Within DFT-PBE, the (10-10) surface of PtNiTe2 [P-3m1] (7.2 Å film) is found to have a DOS within ~0.2 eV of EF of 0.578 states/eV per atom.
Within EAM (force field), bcc Fe [Im-3m] is found to have a V/N of 11.8 A^3/atom. Experimentally, Fe (Im-3m) has a volume of 11.77 Å³/atom (300 K, diffraction).
Within DFT (LDA), a chlorine-for-bromine substitution (Cl_Br) in VPBr [P6₃mc] (1 in 8) is found to have a total spin moment ms of the cell of 1.071 Bohr magnetons and a maximum atom-resolved spin moment of 0.130 Bohr magnetons.
Within PET-MAD-S 1.6 (machine-learned potential), CsCl-type ScCu is found to have a V/N of 17.1 A^3/atom. Measurements on it find a volume of 17.26 Å³/atom (diffraction).
A (110)-oriented surface of orthorhombic tridymite (SiO₂) [C222₁] (13.2 Å film) was studied in DFT-HSE06, where its theoretical minimum direct band gap equals 3.212 eV. Measurements on bulk SiO2 (P42/mnm) find an optical gap of 8.75 eV (single crystal, 290 K, optical absorption threshold).
a (112̄0)-oriented B₂NP surface [R3m] (8.7 Å film) was studied in PW91, where its ionization potential equals 4.83 eV.
Within DFT-r2SCAN, the (11-20) surface of Rb2PdC2 [P-3m1] (5.3 Å film) is found to have a theoretical electronic band gap of 1.00 eV. In the lab, Rb2PdC2 (P-3m1) shows an optical gap of 2.77 eV (at the absorption edge's inflection point, at an unstated temperature, by diffuse reflectance, on a powder).
Within WC, CrB-type TaB is found to have a DOS within ~0.2 eV of EF of 0.213 states/eV per atom and a mean magnitude of the group velocity on the Fermi surface of 6.295 10⁵ m/s.
Within vdW-DF-C09, a 2D sheet of Zr₂TiSnS₈ is found to have a hole effective mass (harmonic mean over directions) of 0.330 m_e.
Within DFT-PBEsol, a (101̄0)-oriented anti-NiAs-type NbN surface (10.2 Å film) is found to have a surface formation energy of 2.58 J/m^2.
Within DFT-HSE06, a bismuth-for-sulfur substitution (BiS) in MoSSe [P6₃mc] (1 in 8) is found to have a theoretical largest gap near EF of 0.679 eV, a theoretical highest occupied to lowest unoccupied eigenvalue gap of 0.000 eV, a total spin moment ms of the cell of 1 Bohr magnetons and a maximum atom-resolved spin moment of 0.213 Bohr magnetons. When MoSSe (Janus 1H monolayer, P3m1) is measured, the optical gap is 1.75 eV (monolayer, 77 K, photoluminescence).
Within WC, AlInO3 [R3c] is found to have a theoretical minimum direct band gap of 2.399 eV.